Relaxed structures from a DFT study of interstitial Fe in MoSi2 (P6222)

They can include metastable forms and reference structures, such as a clean host or a free molecule. Learned potentials proposed many of the starting structures, and made any amorphous part.

A periodic cell (FeMo24Si48, charge +2), relaxed in DD-RSH-CAM with forces of up to 0.19 eV/Å left:
73
Lattice="0 -7.9397 -6.5772 0 -7.9397 6.5772 -9.1679 0 -6.5772" pbc="T T T"
Si -8.05 -8.598 -10.955
Mo -8.023 -9.921 -8.782
Si -8.049 -7.282 -8.764
Si -7.997 -4.614 -8.766
Si -5.705 -8.626 -8.716
Mo -5.727 -5.962 -8.703
Si -7.223 -13.095 -6.819
Si -6.864 -10.581 -6.562
Si -9.149 -9.251 -6.566
Si -4.579 -9.25 -6.575
Mo -6.87 -7.947 -6.563
Mo -2.3 -7.937 -6.557
Si -9.143 -6.648 -6.567
Si -4.572 -6.647 -6.561
Si -6.886 -5.266 -6.56
Mo -9.16 -3.972 -6.561
Mo -4.588 -3.965 -6.565
Si -6.877 -2.663 -6.577
Mo -8.064 -13.912 -4.359
Si -8.019 -11.268 -4.384
Si -3.412 -11.25 -4.379
Mo -5.739 -9.909 -4.373
Mo -1.148 -9.925 -4.392
Si -8.036 -8.601 -4.367
Si -3.461 -8.62 -4.415
Si -5.726 -7.278 -4.366
Si -1.125 -7.285 -4.37
Mo -8.008 -5.964 -4.37
Mo -3.448 -5.945 -4.38
Si -5.733 -4.629 -4.36
Si -1.165 -4.623 -4.365
Si -8.005 -3.294 -4.417
Si -3.424 -3.307 -4.365
Mo -5.733 -1.997 -4.376
Si -5.765 -15.316 -4.232
Si -5.699 -12.47 -4.23
Si -3.374 -7.335 -2.323
Si -8.089 -4.57 -2.32
Si -3.466 -15.234 -2.194
Mo -1.146 -13.894 -2.169
Si -3.416 -12.57 -2.191
Si -1.203 -11.245 -2.191
Mo -8.032 -9.942 -2.199
Mo -3.438 -9.926 -2.2
Si -5.69 -8.599 -2.164
Si -1.094 -8.607 -2.19
Si -8.068 -7.292 -2.177
Mo -1.153 -5.954 -2.175
Si -3.398 -4.619 -2.181
Si -5.772 -3.314 -2.165
Si -1.154 -3.314 -2.188
Mo -3.429 -1.965 -2.199
Si -5.757 -11.229 -2.139
Mo -5.729 -5.963 -2.148
Si -4.239 -6.768 -0.235
Si -0.048 -14.624 0.015
Si -2.315 -13.199 0.009
Mo -0.058 -11.863 0
Si -2.31 -10.599 0.012
Si -4.593 -9.277 0.018
Mo -6.923 -8.006 -0.018
Mo -2.234 -7.981 0.005
Si -2.245 -5.224 0.014
Mo -4.533 -3.904 -0.02
Si -2.294 -2.659 -0.004
Si 0.001 -1.311 -0.004
Fe -5.728 -5.952 0.794
Mo -1.146 -9.925 2.193
Si -3.445 -8.585 2.194
Si -1.127 -7.284 2.213
Mo -3.395 -5.935 2.207
Si -1.166 -4.625 2.209
Si -1.143 -8.598 4.39

A periodic cell (FeMo24Si48, charge +2, net moment 2 μB), relaxed in DD-RSH-CAM with forces of up to 0.25 eV/Å left:
73
Lattice="0 -7.9397 -6.5772 0 -7.9397 6.5772 -9.1679 0 -6.5772" pbc="T T T"
Si -8.052 -8.596 -10.958
Mo -8.028 -9.922 -8.784
Si -8.045 -7.286 -8.765
Si -8 -4.615 -8.766
Si -5.709 -8.646 -8.685
Mo -5.732 -5.957 -8.724
Si -7.232 -13.059 -6.855
Mo -4.558 -11.829 -6.586
Si -6.862 -10.567 -6.555
Si -9.151 -9.254 -6.566
Si -4.583 -9.239 -6.57
Mo -6.872 -7.942 -6.56
Mo -2.293 -7.934 -6.566
Si -9.152 -6.647 -6.572
Si -4.572 -6.639 -6.566
Si -6.887 -5.271 -6.566
Mo -9.163 -3.975 -6.565
Mo -4.586 -3.969 -6.559
Si -6.876 -2.671 -6.569
Mo -8.049 -13.89 -4.364
Si -8.035 -11.251 -4.382
Si -3.408 -11.252 -4.383
Mo -5.736 -9.894 -4.36
Mo -1.148 -9.923 -4.394
Si -8.036 -8.597 -4.365
Si -3.45 -8.621 -4.425
Si -5.726 -7.278 -4.365
Si -1.127 -7.279 -4.376
Mo -8.016 -5.967 -4.385
Mo -3.446 -5.941 -4.386
Si -5.736 -4.631 -4.363
Si -1.164 -4.62 -4.366
Si -8.012 -3.289 -4.426
Si -3.424 -3.313 -4.366
Mo -5.728 -2.013 -4.361
Si -5.743 -15.395 -4.183
Si -5.724 -12.389 -4.178
Si -3.355 -7.345 -2.346
Si -8.11 -4.564 -2.344
Si -3.464 -15.234 -2.19
Mo -1.148 -13.89 -2.183
Si -3.421 -12.567 -2.188
Si -1.21 -11.244 -2.196
Mo -8.039 -9.933 -2.185
Mo -3.435 -9.929 -2.207
Si -5.689 -8.586 -2.164
Si -1.086 -8.608 -2.195
Si -8.062 -7.293 -2.178
Mo -5.731 -5.957 -2.161
Mo -1.151 -5.961 -2.181
Si -3.404 -4.62 -2.178
Si -5.777 -3.325 -2.163
Si -1.165 -3.314 -2.191
Mo -3.424 -1.978 -2.185
Si -5.756 -11.204 -2.106
Si -4.23 -6.81 -0.275
Si -0.029 -14.618 0.017
Si -2.306 -13.203 0.005
Mo -0.063 -11.859 -0.002
Si -2.305 -10.598 0.012
Si -4.595 -9.289 0.022
Mo -6.897 -8.017 -0.008
Mo -2.223 -7.992 0
Si -2.263 -5.233 0.016
Si -2.279 -2.661 -0.007
Si -0.01 -1.309 -0.006
Fe -5.72 -5.946 0.814
Mo -1.148 -9.923 2.197
Si -3.427 -8.599 2.197
Si -1.127 -7.289 2.21
Mo -3.414 -5.961 2.209
Si -1.166 -4.63 2.202
Si -1.131 -8.597 4.387

A periodic cell (FeMo24Si48, charge +1, net moment 1 μB), relaxed in DD-RSH-CAM with forces of up to 0.15 eV/Å left:
73
Lattice="0 -7.9397 -6.5772 0 -7.9397 6.5772 -9.1679 0 -6.5772" pbc="T T T"
Si -8.064 -8.599 -10.968
Mo -8.031 -9.926 -8.782
Si -8.051 -7.289 -8.769
Si -8.006 -4.609 -8.779
Si -5.7 -8.666 -8.663
Mo -5.731 -5.956 -8.742
Si -7.18 -13.122 -6.826
Mo -4.558 -11.836 -6.612
Si -6.86 -10.587 -6.558
Si -9.157 -9.255 -6.572
Si -4.571 -9.269 -6.564
Mo -6.872 -7.949 -6.565
Mo -2.294 -7.943 -6.572
Si -9.154 -6.65 -6.578
Si -4.569 -6.645 -6.58
Si -6.889 -5.266 -6.579
Mo -9.162 -3.969 -6.572
Mo -4.585 -3.962 -6.565
Si -6.888 -2.641 -6.564
Fe -5.728 -13.89 -5.565
Mo -8.078 -13.893 -4.351
Si -8.033 -11.258 -4.392
Si -3.396 -11.25 -4.391
Mo -5.734 -9.881 -4.354
Mo -1.147 -9.923 -4.397
Si -8.042 -8.595 -4.374
Si -3.448 -8.61 -4.418
Si -5.726 -7.274 -4.381
Si -1.134 -7.274 -4.378
Mo -8.023 -5.962 -4.394
Mo -3.439 -5.945 -4.395
Si -5.735 -4.634 -4.378
Si -1.16 -4.627 -4.373
Si -8.014 -3.3 -4.42
Si -3.418 -3.315 -4.375
Mo -5.729 -2.025 -4.356
Si -5.786 -15.46 -4.154
Si -5.676 -12.325 -4.15
Si -3.372 -7.329 -2.318
Si -8.094 -4.58 -2.317
Si -3.459 -15.241 -2.203
Mo -1.139 -13.89 -2.175
Si -3.415 -12.564 -2.192
Si -1.2 -11.245 -2.197
Mo -8.048 -9.932 -2.204
Mo -3.431 -9.925 -2.205
Si -5.689 -8.571 -2.172
Si -1.096 -8.607 -2.195
Si -8.063 -7.293 -2.185
Mo -5.73 -5.956 -2.193
Mo -1.158 -5.96 -2.174
Si -3.403 -4.619 -2.183
Si -5.776 -3.34 -2.171
Si -1.16 -3.312 -2.203
Mo -3.416 -1.98 -2.205
Si -5.764 -11.184 -2.085
Si -4.284 -6.742 -0.244
Si -0.025 -14.618 0.012
Si -2.304 -13.2 -0.002
Mo -0.045 -11.873 -0.008
Si -2.299 -10.596 0.006
Si -4.597 -9.267 0.019
Mo -6.897 -8.012 -0.037
Mo -2.242 -7.977 -0.006
Si -2.267 -5.234 0.011
Si -2.283 -2.656 -0.016
Si -0.007 -1.315 -0.016
Mo -1.147 -9.923 2.179
Si -3.429 -8.592 2.188
Si -1.133 -7.281 2.203
Mo -3.385 -5.958 2.225
Si -1.159 -4.635 2.2
Si -1.136 -8.6 4.376

A periodic cell (FeMo24Si48, charge +1, net moment 3 μB), relaxed in DD-RSH-CAM with forces of up to 0.10 eV/Å left:
73
Lattice="0 -7.9397 -6.5772 0 -7.9397 6.5772 -9.1679 0 -6.5772" pbc="T T T"
Si -8.082 -8.606 -10.97
Mo -8.026 -9.927 -8.786
Si -8.051 -7.288 -8.779
Mo -5.731 -5.955 -8.782
Si -8.008 -4.602 -8.782
Si -5.699 -8.677 -8.658
Si -7.154 -13.127 -6.81
Mo -4.555 -11.845 -6.588
Si -6.864 -10.582 -6.563
Si -9.156 -9.251 -6.577
Si -4.565 -9.263 -6.559
Mo -6.872 -7.935 -6.575
Mo -2.297 -7.942 -6.573
Si -9.151 -6.649 -6.582
Si -4.57 -6.643 -6.588
Si -6.888 -5.268 -6.587
Mo -9.159 -3.97 -6.572
Mo -4.586 -3.974 -6.574
Si -6.893 -2.648 -6.558
Fe -5.729 -13.89 -5.481
Mo -8.094 -13.893 -4.374
Si -8.041 -11.247 -4.392
Si -3.378 -11.241 -4.393
Mo -5.742 -9.868 -4.364
Mo -1.147 -9.924 -4.393
Si -8.046 -8.589 -4.375
Si -3.453 -8.599 -4.412
Si -5.724 -7.269 -4.385
Si -1.14 -7.277 -4.384
Mo -8.023 -5.963 -4.392
Mo -3.44 -5.945 -4.393
Si -5.737 -4.64 -4.382
Si -1.163 -4.626 -4.379
Si -8.009 -3.31 -4.414
Si -3.415 -3.32 -4.376
Mo -5.72 -2.039 -4.364
Si -5.781 -15.504 -4.153
Si -5.68 -12.282 -4.149
Si -3.38 -7.327 -2.305
Si -8.085 -4.583 -2.304
Si -3.456 -15.248 -2.206
Mo -1.14 -13.893 -2.176
Si -3.414 -12.566 -2.202
Si -1.196 -11.247 -2.196
Mo -8.043 -9.932 -2.202
Mo -3.437 -9.926 -2.208
Si -5.695 -8.57 -2.175
Si -1.1 -8.605 -2.196
Si -8.06 -7.295 -2.177
Mo -5.731 -5.956 -2.186
Mo -1.155 -5.957 -2.177
Si -3.405 -4.617 -2.176
Si -5.77 -3.341 -2.173
Si -1.161 -3.316 -2.201
Mo -3.42 -1.981 -2.202
Si -5.766 -11.175 -2.08
Si -4.309 -6.733 -0.228
Si -0.032 -14.61 0.008
Si -2.307 -13.201 -0.006
Mo -0.037 -11.87 -0.014
Si -2.3 -10.599 0
Si -4.594 -9.271 0.015
Mo -6.899 -8.004 -0.011
Mo -2.251 -7.98 -0.014
Si -2.26 -5.242 0.007
Si -2.283 -2.657 -0.016
Si -0.006 -1.314 -0.016
Mo -1.147 -9.923 2.18
Si -3.419 -8.602 2.188
Si -1.13 -7.283 2.197
Mo -3.368 -5.958 2.204
Si -1.155 -4.634 2.194
Si -1.135 -8.595 4.377

A periodic cell (FeMo24Si48, net moment 2 μB), relaxed in HSE06 with forces of up to 0.13 eV/Å left:
73
Lattice="0 -7.9397 -6.5772 0 -7.9397 6.5772 -9.1679 0 -6.5772" pbc="T T T"
Si -7.764 -8.584 -10.734
Si -5.698 -8.582 -8.75
Si -7.967 -4.608 -8.766
Mo -8.001 -9.94 -8.717
Si -8.058 -7.251 -8.726
Mo -5.701 -5.937 -8.741
Si -9.028 -14.357 -6.811
Si -6.832 -13.2 -6.588
Mo -9.166 -11.896 -6.594
Mo -4.583 -11.909 -6.564
Si -6.851 -10.614 -6.57
Si -4.594 -9.237 -6.588
Mo -2.351 -7.985 -6.637
Mo -6.877 -7.928 -6.568
Si -4.572 -6.654 -6.581
Si -9.161 -6.647 -6.564
Si -6.874 -5.254 -6.574
Si -6.875 -2.629 -6.571
Mo -4.583 -3.97 -6.546
Fe 0 -7.937 -5.467
Si -5.682 -15.18 -4.387
Si -5.743 -12.554 -4.362
Si -7.995 -11.278 -4.388
Si -3.429 -11.265 -4.364
Mo -5.726 -9.918 -4.4
Si -8.031 -8.594 -4.403
Si -3.49 -8.638 -4.384
Si -5.715 -7.275 -4.394
Mo -3.451 -5.959 -4.38
Mo -8.027 -5.941 -4.395
Si -1.13 -4.665 -4.398
Si -5.772 -4.596 -4.382
Si -8.041 -3.274 -4.4
Si -3.399 -3.342 -4.383
Mo -5.721 -1.979 -4.383
Mo -7.96 -13.857 -4.328
Mo -1.213 -9.96 -4.328
Si -1.407 -7.294 -4.159
Si -3.485 -15.239 -2.2
Mo -1.169 -13.882 -2.247
Si -3.429 -12.577 -2.177
Si -1.209 -11.273 -2.19
Si -5.745 -11.243 -2.177
Mo -8.005 -9.94 -2.246
Mo -3.474 -9.944 -2.164
Si -5.689 -8.583 -2.2
Si -8.025 -7.31 -2.244
Si -3.476 -7.301 -2.174
Mo -5.704 -5.936 -2.224
Si -7.974 -4.597 -2.22
Si -3.436 -4.624 -2.194
Si -5.738 -3.318 -2.195
Si -1.201 -3.345 -2.221
Mo -3.472 -2.005 -2.226
Si -1.116 -8.627 -2.148
Mo -1.172 -5.941 -2.139
Si -0.14 -1.521 -0.233
Mo -6.816 -7.895 -0.061
Si -2.292 -13.251 0.006
Si -2.294 -10.625 0.004
Si -4.597 -9.226 -0.004
Si -0.006 -9.232 0.012
Mo -2.289 -7.95 0.009
Si -4.574 -6.643 -0.012
Si -2.317 -5.265 0.008
Mo -0.002 -3.983 -0.017
Si -2.336 -2.679 -0.013
Mo -1.144 -9.935 2.183
Si -3.456 -8.603 2.184
Si -1.139 -7.286 2.172
Mo -3.448 -5.961 2.178
Si -1.175 -4.6 2.191
Si -1.15 -8.57 4.334
